{"formula": "Ba2ZrSnO6", "sg": "P4/mmm", "case": "-1.5% uniaxial strain along [001]", "xc": "GGA-PBEsol", "remark": "doubtful", "hole mass (harmonic mean over directions) [m_e]": 1.168}
{"formula": "Ti₃NbCo₈", "sg": "R3m", "xc": "GGA-PBEsol", "volume [Å³/atom]": 12}
{"formula": "Cd₃SeTe₂", "sg": "Imm2", "xc": "HSE06", "calculated band gap [eV]": 1.4}
{"formula": "Al8Te3Se3S2", "sg": "P3m1", "xc": "PBE+D3(BJ)", "density [g/cm³]": 3.613, "mean distance to the nearest neighbour [Å]": 2.496, "lattice constant a [Å]": 3.814, "lattice constant c [Å]": 32.83, "mean distance from the Al site to its 4 nearest neighbours [Å]": 2.520}
{"formula": "defect chalcopyrite CdIn₂Te₄", "xc": "PBEsol0", "calculated smallest direct gap [eV]": 2.030, "experimental value": "smallest direct gap 1.25 eV (293 K, unpolarized, optical absorption)"}
{"formula": "WC-type WN", "xc": "LDA", "density of states within about 0.2 eV of the Fermi level [states/eV per atom]": 0.520, "mean Fermi velocity [10⁵ m/s]": 6.966}
{"formula": "gamma-TaNO", "case": "(001) biaxial strain, ε = -0.8%", "xc": "r²SCAN", "calculated band gap [eV]": 2.6, "experimental value": "unstrained TaNO (C2/m): optical gap 2.15 eV (roughly, at an unstated temperature)"}
{"formula": "In2AlGaSb2As2", "sg": "Fmm2", "xc": "GGA-PBEsol", "volume [Å³/atom]": 28}